Computed values

| Compound | Space group | System | Functional | Result | experiment |
|---|---|---|---|---|---|
| WKB3O8 | P1, No. 1 | - | r²SCAN | net magnetization 0.00 μB per atom | - |
| HoOI | P4/nmm, No. 129 | - | r²SCAN+D4 | static εr 11.8 | - |
| CsAsO2 | P-4, No. 81 | - | r²SCAN | density 3.88 g/cc; cohesive energy of the solid 3.89 eV/atom | - |
| SmOBr | R-3m, No. 166 | - | r²SCAN+rVV10 | cell volume per atom 22.1 Å³/atom | SmOBr (P4/nmm): volume 20.50 Å³/atom (diffraction) |
| NbTlOBr4 | C2, No. 5 | - | HSE06 | computed VBM–CBM gap 1.78 eV | - |
| Sc3LuCs4O8 | P63/mmc, No. 194 | - | r²SCAN | net magnetization 0.00 μB per atom | - |
| Ga9As7S2Cl2 | Cmc21 | - | vdW-DF3-opt2 | formation energy per atom -0.50 eV/atom | - |
| CeSrN2 | R-3m, No. 166 | - | r²SCAN | computed Kane energy EP of the lowest direct interband transition 0.01 eV; computed absorption onset relative to the band gap 0.15 eV | - |
| SrNiGe2 | Cmcm | - | r²SCAN | density 6.13 g/cc; signed distance to the hull of all other phases (positive above) -8 meV/atom; cohesive energy of the solid 4.10 eV/atom; density of states at the Fermi level 0.51 per eV per atom | - |
| Co2MnV | Fm-3m, No. 225 | - | phonons alone in PBEsol, with the spins held in order, at 300 K | resistivity due to electron-phonon scattering at room temperature 17.91 μΩ·cm; phonon-limited electron MFP at room temperature 13.4 nm | - |
| Hf5H3 | R-3m | - | r²SCAN | density 12.55 g/cc; signed distance to the hull of all other phases (positive above) 39 meV/atom; cohesive energy of the solid 5.15 eV/atom; density of states at the Fermi level 0.38 per eV per atom | - |
| monoclinic Ag2Te | - | - | HSE06 | density 8.13 g/cc; signed distance to the hull of all other phases (positive above) 12 meV/atom | density 8.4 g/cm³ (hessite, calculated from X-ray cell) |
| TiGeTe6 | C2/m, No. 12 | - | r²SCAN+rVV10 | density 5.91 g/cc; cohesive energy of the solid 3.32 eV/atom | TiGeTe6 (monoclinic): density 6.39 g/cm³ (single crystal, 113 K, X-ray density) |
| SnZr3 | I4/mmm, No. 139 | - | r²SCAN | density 7.28 g/cc; cohesive energy of the solid 5.47 eV/atom; density of states at the Fermi level 0.786 per eV per atom | - |
| CsCl-type TlCa | Pm-3m, No. 221 | - | r²SCAN | net magnetization 0.00 μB per atom | - |
| normal spinel SnMg2O4 | Fd-3m, No. 227 | - | r²SCAN | cell volume per atom 11.2 Å³/atom | - |
| ZnTl2I4 | I-42m, No. 121 | - | HSE06 | computed minimum direct band gap 2.01 eV | - |
| VTl2CsO4 | I-42m, No. 121 | - | r²SCAN+rVV10 | formation energy per atom -1.89 eV/atom | - |
| B2O3-II | - | - | r²SCAN+rVV10 | density 3.14 g/cc; signed distance to the hull of all other phases (positive above) 9 meV/atom; cohesive energy of the solid 6.76 eV/atom | density 3.11 g/cm³ (B2O3-II); B2O3 (phase not stated): cohesive energy 3145.7 kJ/mol (298 K, standard enthalpy of atomisation) |
| NaH | F-43m, No. 216 | - | r²SCAN, of the electrons alone, at long wavelengths | refr. index 1.604; birefringence 0.000 | NaH (B1, Fm-3m): refractive index 1.47 (at 589 nm) |
| MnSiP2 | I-42d | - | r²SCAN+rVV10, averaged at 300 K | avg. mh* 1.45 m0 | - |
| IrSb3 | Im-3, No. 204 | - | r²SCAN | cell volume per atom 25.4 Å³/atom | volume 24.76 Å³/atom (diffraction) |
| elpasolite BiNaCs2Cl6 | - | - | the Bethe-Salpeter equation (on r²SCAN's bands) | Bethe-Salpeter binding energy Eb of the first singlet exciton 1.076 eV; splitting between the lowest singlet and the lowest bright exciton 0.000 meV; total oscillator strength per unit volume of the lowest-energy bright exciton 1.73 per nm³; energy of the lowest singlet exciton relative to the lowest triplet 810.6 meV | - |
| SnZn2GeN4 | Pmn21, No. 31 | temperature: 300 | r²SCAN | r2SCAN-BTE phonon thermal conductivity at room temperature, maximised over all directions 48.45 W/m·K; direction-averaged phonon thermal conductivity of the isotopically pure crystal at room temperature from the Boltzmann transport equation with r2SCAN 48.67 W/m·K; four-phonon scattering rate of heat-carrying phonons normalized to their total rate at room temperature (Boltzmann equation, r2SCAN functional) 4 %; κ-weighted median phonon MFP (r2SCAN, BTE, 300 K) 402.9 nm | - |
| HfIn2Cl6 | Fm-3m, No. 225 | - | HSE06 | computed minimum direct band gap 4.27 eV | - |
| Cs2AsP2 | Fmmm | - | r²SCAN | maximum eigenvalue of the hole effective-mass tensor 1.804 m0; vertical energy spacing from the valence band edge to the next band below 1.02 eV; Nv*K* (electrons) 1.2 | - |
| CdNaSb | Pnma, No. 62 | - | a calculation of effective masses (r²SCAN on HSE06+D3's structure, without spin-orbit coupling) | hole effective mass in the lightest direction 0.17 m0; maximum eigenvalue of the hole effective-mass tensor 1.52 m0; vertical energy spacing from the valence band edge to the next band below 0.14 eV; minimum CB to CB+1 separation ΔE_min around the CBM 0.34 eV; minimum energy spacing between the highest and second-highest valence bands near the band edge 0.05 eV; average effective mass of the heavier carrier (r2SCAN) 0.36 m0 | - |
| ZnInGaO4 | P2/m | - | HSE06 | cell volume per atom 11.7 Å³/atom | - |
| AlGaY3Si4 | P3m1, No. 156 | - | isotropic Eliashberg theory in r²SCAN | Tc (iso. Eliashberg, r2SCAN) 4.7 K | - |
| MoV4O13 | P1, No. 1 | - | r²SCAN | formation energy per atom -2.37 eV/atom | - |
| PdK2Cl4 | P4/mmm, No. 123 | - | a calculation of effective masses (r²SCAN on HSE06's structure, without spin-orbit coupling) | hole effective mass in the lightest direction 1.60 m0; maximum eigenvalue of the hole effective-mass tensor 31.03 m0; vertical energy spacing from the valence band edge to the next band below 0.34 eV; minimum CB to CB+1 separation ΔE_min around the CBM 4.05 eV; minimum energy spacing between the highest and second-highest valence bands near the band edge 0.00 eV; maximum electron or hole effective mass over all directions (r2SCAN) 31.03 m0 | - |
| MgAg2I4 | I-42m, No. 121 | - | r²SCAN, of the electrons alone, at long wavelengths | birefringence 0.006; refr. index 2.020 | - |